DFT results

DFT-PBEsol gives L12 VRh<sub>3</sub> an enthalpy of formation of -0.40 eV per atom.
DFT-r2SCAN gives R8 Si (space group R-3) (+2% biaxial strain in the (0001) plane, other dimensions held) a lowest zone-centre optic mode frequency (negative when imaginary) of 159.5 cm⁻¹.
PBE+D3(BJ) predicts that RbO<sub>4</sub>Cl (space group F-43m) (remark: without LO-TO splitting) has a highest phonon wavenumber at q = 0 (without LO–TO splitting) of 1051 cm⁻¹.
SevenNet-l3i5 (machine-learned potential) predicts that Se<sub>2</sub>SiO<sub>6</sub> (space group P2<sub>1</sub>/c) has a mean atomic volume of 13.8 Å3/atom.
MACE-MPA-0 (machine-learned potential) predicts that Ti<sub>2</sub>Si<sub>3</sub>C<sub>3</sub>Sn<sub>2</sub> (space group R3m) has a lowest zone-centre optic mode frequency (negative when imaginary) of -65.28 cm⁻¹.
r2SCAN+rVV10 predicts that Rh2O3(II)-type indium(III) oxide has a mean atomic volume of 12.2 Å3/atom. Measurements on In2O3 (R-3c) find a volume of 12.61 Å³/atom (diffraction).
DFT-PBE gives ZrNb3Mo2N6 (space group P3m1) a mean density of states in a window of roughly ±0.4 eV centred on E<sub>F</sub> of 0.377 states/eV per atom.
DFT-PBE predicts that TaCo<sub>2</sub> (space group Fd-3m) (with the lattice vectors of HfCo<sub>2</sub>) has a magnetic moment of 0.29 μB/atom.